PBE run on TlGaPAs in R3m finished: G_H = 30.26 GPa, isotropic Young's modulus in the Voigt–Reuss–Hill (VRH) scheme = 76.05 GPa, elastic stiffness c11 = 96.04 GPa, elastic stiffness c12 = 31.65 GPa, elastic stiffness c13 = 25.80 GPa, elastic stiffness c33 = 110.0 GPa
PBE run on rhombohedral Bi in R-3m finished: G_H = 11.52 GPa, isotropic Young's modulus in the Voigt–Reuss–Hill (VRH) scheme = 30.55 GPa, elastic stiffness c11 = 66.09 GPa, elastic stiffness c12 = 24.22 GPa, elastic stiffness c13 = 19.54 GPa, elastic stiffness c33 = 28.85 GPa; vs experiment: shear modulus = 12.2 GPa (polycrystal, 298 K), Young's modulus = 31.9 GPa (rhombohedral), C11 = 63.5 GPa (single crystal, 300 K), C12 = 24.9 GPa (trigonal, single crystal, 298 K, adiabatic), C13 = 24.7 GPa (trigonal, single crystal, 298 K, adiabatic), C33 = 37.9 GPa (290 K, ultrasonic pulse echo overlap)